Calculated properties

Mn2CrTi2O8 in P1 / r²SCAN+U / cell volume per atom: 10 Å^3/atom
AgGa2Si2AsP4 in C2 / r2SCAN meta-GGA / cell volume per atom: 20 Å^3/atom
Hf2TlC in R-3m / r2SCAN meta-GGA / cell volume per atom: 18 Å^3/atom
Cu3Cd6In3Sn2S14 in P1 / r²SCAN+rVV10 / cell volume per atom: 24 Å^3/atom
LaY3Sb4 in Pm-3m / r2SCAN meta-GGA / cell volume per atom: 31 Å^3/atom
Sr4Bi2Te in I-42d / r2SCAN meta-GGA / cell volume per atom: 37 Å^3/atom
MgZn2InO4 in I-42m / r2SCAN meta-GGA / cell volume per atom: 13 Å^3/atom
LiGa2Al4SnAs7 in R3m / r2SCAN meta-GGA / cell volume per atom: 23 Å^3/atom
Y4CON2 in R-3m / DFT (PBEsol) / cell volume per atom: 15 Å^3/atom
GeSb2Te in R-3m / r2SCAN meta-GGA / cell volume per atom: 31 Å^3/atom
ZnAl2Ge in P4/mmm / r2SCAN meta-GGA / cell volume per atom: 16 Å^3/atom
Ti2WTl in Fm-3m / r2SCAN meta-GGA / cell volume per atom: 17 Å^3/atom
KSnSb in P63mc / r2SCAN meta-GGA / cell volume per atom: 37 Å^3/atom; vs experimental value: volume 35.89 Å³/atom (diffraction)
Cs2Rb8Cr11Te16 in Cm / r2SCAN meta-GGA / cell volume per atom: 36 Å^3/atom
TiSn2O4 in P42/mbc / r2SCAN meta-GGA / cell volume per atom: 15 Å^3/atom
WAlP2S in P-3m1 / rev-vdW-DF2 / cell volume per atom: 18 Å^3/atom
Ca4Zn2Te3 in P-3m1 / vdW-DF-cx / cell volume per atom: 28 Å^3/atom
CdBeTe2 in P-4m2 / r2SCAN meta-GGA / cell volume per atom: 28 Å^3/atom
CsNaGa2Sb8 in Pmn21 / r²SCAN+rVV10 / cell volume per atom: 33 Å^3/atom
Sr3Sc2Si3O12 in Ia-3d / r2SCAN meta-GGA / cell volume per atom: 12 Å^3/atom
Cd2GaF7 in P21/c / r2SCAN meta-GGA / cell volume per atom: 12 Å^3/atom
ScTaNb4S18 in Pm / vdW-DF-cx / cell volume per atom: 18 Å^3/atom
RaSnS3 in Pnma / HSE06+D3 / cell volume per atom: 25 Å^3/atom
IrSi2 in Fm-3m / r2SCAN meta-GGA / cell volume per atom: 15 Å^3/atom
Zr4C3Br2 in P-3m1 / r2SCAN meta-GGA / cell volume per atom: 17 Å^3/atom
orthorhombic antiperovskite Ca3SiO in Pnma / HSE06 hybrid DFT / cell volume per atom: 21 Å^3/atom; vs experimental value: volume 20.98 Å³/atom (diffraction)
Ag2Zn2SiO5 in C2 / r2SCAN meta-GGA / cell volume per atom: 13 Å^3/atom
Sc2Hf5O13 in R3 / r2SCAN meta-GGA / cell volume per atom: 11 Å^3/atom
NaCl-type AgI / HSE06 hybrid DFT / cell volume per atom: 29 Å^3/atom; vs experimental value: AgI (P6mm): volume 34.45 Å³/atom (diffraction)
TlBi3Te2I6 in R-3m / r²SCAN+rVV10 / cell volume per atom: 43 Å^3/atom
AlZr2S4 in Fd-3m / r2SCAN meta-GGA / cell volume per atom: 20 Å^3/atom
PdO2 in Pnnm / r²SCAN+rVV10 / cell volume per atom: 10 Å^3/atom